Within DFT (r2SCAN), S2Sc4Te (space group #166) is found to have a theoretical energy band gap of 0.00 eV. YPt8 (space group I4/mmm) was studied in DFT (r2SCAN), where its modulus of rigidity equals 76 GPa and its modulus of elasticity equals 205 GPa. AuPd3Sn2 (space group #164) was studied in DFT (r2SCAN), where its modulus of rigidity equals 21 GPa and its modulus of elasticity equals 60 GPa. Ag2S2SnTe (space group #44) was studied in r2SCAN+rVV10, where its bulk modulus K equals 52 GPa. Within DFT (r2SCAN), Se4Sn3 (space group #55) is found to have a calculated density of 5.17 g/cm³, an energy above the lowest-energy combination of other phases of 24 meV per atom and a cohesive energy of 3.26 eV/atom. Within DFT (r2SCAN), a (10-10)-oriented surface of In2N2NbTi3 (space group #156) (remark: on the first side of (10−10)) is found to have an energy barrier for dissociating gaseous NH3 on the surface (r²SCAN) of 0.00 eV. Within r2SCAN+rVV10, AgCu8Hg4Si3Te8Se8 (space group C2) is found to have a bulk modulus K of 59 GPa. Within DFT (r2SCAN), a (001)-oriented surface of CuMg2Zr (space group #139) is found to have a surface energy of 1.20 J/m^2. Within hybrid DFT (HSE06), FeAl31Bi16P16 (space group C2) is found to have a theoretical energy band gap of 0.87 eV. Within r2SCAN+rVV10, CaF6Mn2 (space group #162) (remark: the magnetic order is undecided) is found to have a largest atomic magnetic moment of 4.24 μ_B, a saturation magnetic polarisation J_s of 0.95 T and a ferromagnetic stabilization energy relative to the lowest competing magnetic order of 0.0 meV per magnetic atom. Within r2SCAN+rVV10, Cd2O9Te3 (space group #14) is found to have an average volume per atom of 13.5 Å3/atom. In the lab, Cd2O9Te3 (P21/c) shows a volume of 13.52 Å³/atom (diffraction). Within DFT (r2SCAN), CaHf4N6 (space group #63) is found to have an average volume per atom of 12.6 Å3/atom. Pd on Ge's site in MgGeSb2 (space group I-42d) was studied in r2SCAN+rVV10, against HSE06's band edges, where its donor level below the CBM equals 0.82 eV, its acceptor ionization energy equals 0.39 eV and its deepest defect level measured from the nearest band edge equals 0.39 eV. ordered Cd0.75Zn0.25S (space group #215) was studied in r2SCAN+rVV10, where its minimum eigenvalue of the hole effective-mass tensor equals 0.92 m₀, its largest principal effective mass of holes equals 0.92 m₀, its energy separation between the VBM and the opposite-spin valence band edge equals 0.00 eV and its energy separation to the next band at the valence band maximum equals 0.00 eV. BaCa17Ga18S27Se18 (space group #156) was studied in hybrid DFT (HSE06), where its theoretical E_g^SOC equals 1.77 eV. Within DFT (r2SCAN), a (102)-oriented surface of defect stannite Ga2Se4Zn is found to have a surface energy of 0.49 J/m^2. Within r2SCAN+rVV10, PbTe3Tl4 (space group #140) is found to have a ΔE_f of -0.40 eV/atom. Within DFT (r2SCAN), the (112) surface of YNiO3 (space group Pnma) (remark: on (112), next to Ni and O) is found to have a dissociative chemisorption energy of H2 with fragments on neighbouring sites at the r²SCAN level of -1.86 eV. NaHSO4·H2O (space group Cc) was studied in r2SCAN+rVV10, where its ΔE_f equals -1.48 eV/atom. Measurements on it find a formation enthalpy of -339.2 kcal/mol for NaHSO4(H2O) (298 K). Within DFT (r2SCAN), Bi2O5Ti (space group #36) is found to have a total magnetic moment per atom of 0.00 μB/atom. Within DFT (r2SCAN), OSiY3 (space group #62) is found to have an average volume per atom of 20.8 Å3/atom. Potassium at an interstitial site in Al2Fe3Si3 (space group #2) was studied in DFT (r2SCAN) (remark: with one Al atom pushed out of its site, with the framework broken), where its binding energy E_b of one inserted K atom equals -7.55 eV. FeS16Se15Y16 (space group #1) was studied in DFT (r2SCAN), where its average volume per atom equals 24.0 Å3/atom. Bi2MgO6Ti (space group #146) was studied in hybrid DFT (HSE06), where its theoretical lowest direct bandgap equals 4.07 eV.